Computed values

formula	symmetry	system	functional	remark	result	measured
Hf3Ni2IrCu3Al3	Imm2	-	DFT (LDA)	doubtful: it includes the strain energy of another functional's geometry	mixing enthalpy with respect to F-43m HfIrCuAl and F-43m HfNiCuAl 6.084 meV/atom	-
IrPt10Rh	C2/m, no. 12	+3% biaxial strain in the (001) plane	DFT (LDA)	-	calculated E_gap 0.00 eV	-
In2BNAs2	P3m1	-	DFT-r2SCAN	-	density of states within about 0.2 eV of the Fermi energy 0.105 states/eV per atom	-
AgNbZn2	P4/mmm, no. 123	-	r2SCAN+SOC	-	density of states within about 0.2 eV of the Fermi energy 0.364 states/eV per atom; ⟨vF⟩ 6.301 10⁵ m/s	-
LaSe3Y	Pnma, no. 62	-	DFT-HSE06	-	calculated E_gap 2.68 eV	-
Pt	R-3m, no. 166	-	optB88-vdW	-	volume 15.8 Å^3/atom	Pt (Fm-3m): volume = 15.09 Å³/atom (diffraction)
ScAl2Ga2N5	R3m	-	DFT-r2SCAN	-	volume 11.6 Å^3/atom	-
F6GaRbSn	P1, no. 1	on the lattice of RbSnAlF6	DFT-PBEsol	without LO-TO splitting	highest phonon wavenumber at q = 0 (without LO–TO splitting) 542 cm-1	-
Ag2BaF2MgTe2	P4mm, no. 99	-	r2SCAN-L	-	electron band mass 0.13 m_e	-
AgPt2V	P4/mmm, no. 123	-	optPBE-vdW	-	calculated E_gap 0.00 eV	-
Ca2I6V	P-31m, no. 162	-	PBEsol+DMFT	-	long-time d-shell moment in the paramagnet (maximum over sites) 3.014 μ_B; maximum instantaneous local moment of a d shell 3.095 μ_B	-
In4Pt	Pm-3m, no. 221	-	DFT-HSE06	-	density of states within about 0.2 eV of the Fermi energy 0.457 states/eV per atom	-
Cu4GeS8SiZn2	Pm, no. 6	-	DFT-r2SCAN	-	volume 18.2 Å^3/atom	-
CdO6Ta2	Imm2, no. 44	-	DFT-HSE06	-	calculated lowest direct bandgap 4.228 eV	-
Al2CaRu	P4/mmm, no. 123	on the lattice of CaRuGa2	DFT-r2SCAN	-	ab-plane ρ × λ 15.88 10⁻¹⁶ Ω m²; ρ × λ parallel to the c axis 21.24 10⁻¹⁶ Ω m²	-
AlCMo	P4/nmm, no. 129	on the lattice of NbAlC	PBEsol+DMFT	-	long-time d-shell moment in the paramagnet (maximum over sites) 0.096 μ_B; maximum instantaneous local moment of a d shell 1.748 μ_B; quasiparticle mass renormalisation 1.081	-
CdMg2Se3	Immm, no. 71	-	DFT-r2SCAN	-	volume 21.4 Å^3/atom	-
AsBaCs2SbSr	Pmm2, no. 25	-	PET-OMAD-S+D3(BJ) (machine-learned potential)	-	mixing enthalpy with respect to P4mm Cs2Sr2AsSb and P4mm Cs2Ba2AsSb 9.574 meV/atom	-
NaNdSe2	R-3m, no. 166	-	PBEsol+SOC	-	net spin moment 0.74 μB per atom	-
YHOSe	P21/m	-	DFT-HSE06	-	a 5.699 Å; lattice parameter b 3.998 Å; unit-cell parameter c 6.459 Å; density 4.579 g/cm3; average nearest-neighbour interatomic distance 1.769 Å; conventional unit cell angle β 114.3 degrees	-
AlAsNSc	R3m, no. 160	-	DFT-PBEsol	-	lowest ω_opt(Γ) (< 0 if imaginary) 18.76 cm-1	-
KNi2Se2	I4/mmm, no. 139	-	rev-vdW-DF2	-	density of states within about 0.2 eV of the Fermi energy 1.145 states/eV per atom	-
Li7O6Ta	R3, no. 146	-	HISS	-	calculated lowest direct bandgap 7.204 eV	-
HfTa2W3C6	P4/mmm	-	DFT-PBEsol	-	volume 10.7 Å^3/atom	-
NbNi2	Cmcm, no. 63	-0.8% biaxial strain in the (001) plane	DFT-PBEsol	-	volume 12.7 Å^3/atom	-
LaMg2Pt4Sc2Y	C222, no. 21	-	vdW-DF2	-	volume 23.0 Å^3/atom	-
Se	C2/m, no. 12	-	MS2	-	calculated E_gap 0.63 eV	Se (P3121): band gap = 1.79 eV
AgBaNaSSnTe3	P1, no. 1	-	DFT-PBEsol	doubtful	static dielectric constant κ 15.4	-
CdPb3SnTe5	R3m, no. 160	-	SG4	doubtful: the gap is so narrow that the bands may be inverted	directionally averaged hole effective mass (harmonic mean) 0.169 m_e	-
BrCl4In3Na2	C2/m, no. 12	-	DFT-r2SCAN	-	E_form -1.35 eV atom⁻¹	-
Mo3S5Se	P3m1	-	rVV10	-	volume 18.9 Å^3/atom	-
Ca2F8Si	C2/m, no. 12	on the lattice of Sr2SiF8	DD-PBE0	-	calculated lowest direct bandgap 12.63 eV	-